Computed values

1. Pb₂Ag₅O₆ in P3̄1m, As_Pb, dopant: As, 25%: GGA-PBE mean density of states in a window of roughly ±0.4 eV centred on EF 0.096 states/eV per atom
2. zinc-blende Sn₀.₅Ge₀.₅: PET-OMat-S (machine-learned potential) bulk elastic modulus 43 GPa
3. aluminum antimonide: GGA-PBEsol bulk elastic modulus 54 GPa [measured: bulk modulus 58.2 GPa]
4. zinc metasilicate in R3c: rigid-ion Morse (force field) elastic constant C44 50.44 GPa, maximum zone-centre vibrational frequency of the computational cell 935.5 cm⁻¹, polycrystalline Poisson's ratio ν (Hill average) 0.326, speed of sound (longitudinal, polycrystalline) 7.384 km/s, polycrystalline transverse sound velocity 3.754 km/s, Debye temperature derived from elastic moduli 605.5 K